Computed values

Compound; Symmetry; Case; Method; Remark; Result; observed
orthorhombic Ga4InP4As; Imm2, no. 44; substitutional Mg on the Ga site (site 3 of 4), sublattice concentration 1/12; r²SCAN; -; "computed widest gap near the Fermi level 1.448 eV; computed gap between filled and empty levels 0.000 eV"; -
triclinic AgSe2O5; P-1, no. 2; substitutional Cd on the Ag site, sublattice concentration 1/4; HISS; doubtful; computed widest gap near the Fermi level 1.853 eV; -
tetragonal Ga2MgGeN4; I-42m, no. 121; substitutional S on the N site, sublattice concentration 1/20; HSE; -; "computed widest gap near the Fermi level 3.105 eV; computed gap between filled and empty levels 0.000 eV"; -
monoclinic NbAlSrO5; C2/c, no. 15; substitutional Cd on the Al site, sublattice concentration 1/4; HSE; -; "computed widest gap near the Fermi level 3.244 eV; computed gap between filled and empty levels 0.571 eV; net spin moment of the cell 1 μB; largest spin moment on one atom 0.364 μB"; -
monoclinic PdRb2Cl4F2; C2/m, no. 12; -; vdW-DF; -; "computed widest gap near the Fermi level 1.194 eV; computed gap between filled and empty levels 1.194 eV"; -
HfZr2TiO8; C2/m; H substituting for O (next to 1 Hf and 2 Zr), 1 in 24; HSE; -; "computed widest gap near the Fermi level 2.587 eV; computed gap between filled and empty levels 1.651 eV; net spin moment of the cell 1 μB; largest spin moment on one atom 0.763 μB"; -
trigonal Ag2CaBaAs2; P-3m1, no. 164; -; r2SCANh; -; "computed widest gap near the Fermi level 0.724 eV; computed gap between filled and empty levels 0.724 eV"; -
HfSnPtS6; -; sheet; HSE12; -; "computed widest gap near the Fermi level 2.841 eV; computed gap between filled and empty levels 2.841 eV"; -
monoclinic Al8PAs5Sb2; Pm, no. 6; neutral vacancy on the Sb sublattice (site 2 of 2), simulation box of 64 atoms; r²SCAN; -; "computed widest gap near the Fermi level 0.538 eV; computed gap between filled and empty levels 0.538 eV"; -
GaInSSe; -; freestanding sheet; HSE03; -; "computed widest gap near the Fermi level 2.111 eV; computed gap between filled and empty levels 2.111 eV"; -
monoclinic Cu4BaRb19Sb8; Cm, no. 8; -; GGA-PBEsol; doubtful: the moment doesn't fit the electron count, so bands are partly filled on this k-mesh; "computed widest gap near the Fermi level 0.566 eV; computed gap between filled and empty levels 0.000 eV"; -
orthorhombic Sn2Ca3O7; Cmc2_1, no. 36; substitutional N on the O site (next to 2 Ca and 2 Sn), sublattice concentration 1/14; HSE; -; "computed widest gap near the Fermi level 2.671 eV; computed gap between filled and empty levels 2.671 eV; net spin moment of the cell 1 μB; largest spin moment on one atom 0.584 μB"; -
chalcopyrite MgSiAs2; I-42d, no. 122; substitutional Au on the Mg site, sublattice concentration 1/16; HSE; -; "computed widest gap near the Fermi level 0.983 eV; net spin moment of the cell 1 μB; largest spin moment on one atom 0.159 μB"; undoped MgSiAs2 (I-42d): optical gap = 1.83 eV (at an unstated temperature)
rhombohedral MgTe; R-3m, no. 166; neutral interstitial He atom, simulation box of 28 atoms; r2SCAN+D3(BJ); -; "computed widest gap near the Fermi level 2.600 eV; computed gap between filled and empty levels 2.600 eV"; undoped MgTe (F-43m): band gap = 3.67 eV (2 K)
chalcopyrite CdGeP2; I-42d; -; vdW-DF2; -; "computed widest gap near the Fermi level 0.809 eV; computed gap between filled and empty levels 0.809 eV"; band gap = 1.8 eV (0 K)
tetragonal BaLiOH; P4/nmm, no. 129; -; r²SCAN; -; "computed widest gap near the Fermi level 2.757 eV; computed gap between filled and empty levels 2.757 eV"; -
monoclinic Ga5InP2As4; Cm, no. 8; neutral vacancy on the Ga sublattice (site 4 of 5), simulation box of 36 atoms; HSE; -; "computed widest gap near the Fermi level 1.172 eV; computed gap between filled and empty levels 0.000 eV"; -
rhombohedral SnSb2Te4; R-3m, no. 166; substitutional Hg on the Sb site, sublattice concentration 1/8; rVV10; -; "computed widest gap near the Fermi level 0.213 eV; computed gap between filled and empty levels 0.000 eV"; -
trigonal Al4In2P3As3; P3m1, no. 156; substitutional Sb on the P site (site 3 of 3), sublattice concentration 1/12; HISS; -; "computed widest gap near the Fermi level 1.898 eV; computed gap between filled and empty levels 1.898 eV"; -
γ-TeO2; -; substitutional Co on the Te site, sublattice concentration 1/8; GGA-PBEsol; doubtful; computed widest gap near the Fermi level 0.855 eV; undoped TeO2 (P41212): optical gap = 3.5 eV
Mo2WSe3Te3; -; freestanding sheet; HSE; -; "computed widest gap near the Fermi level 1.783 eV; computed gap between filled and empty levels 1.783 eV"; -
Rb2BaO2; C2/m; N substituting for O, 1 in 14; HSE; doubtful: the moment doesn't fit the electron count, so bands are partly filled on this k-mesh; "computed widest gap near the Fermi level 0.354 eV; computed gap between filled and empty levels 0.000 eV; net spin moment of the cell 1.5 μB; largest spin moment on one atom 1.681 μB"; -
rhombohedral FeInB2O6; R-3, no. 148; -; r2SCAN+rVV10; not the ground state; "computed widest gap near the Fermi level 1.722 eV; computed gap between filled and empty levels 1.722 eV"; -
In2GeTe; I-42d; Sn substituting for Ge, 1 in 8; PBE0; -; "computed widest gap near the Fermi level 0.939 eV; computed gap between filled and empty levels 0.939 eV"; -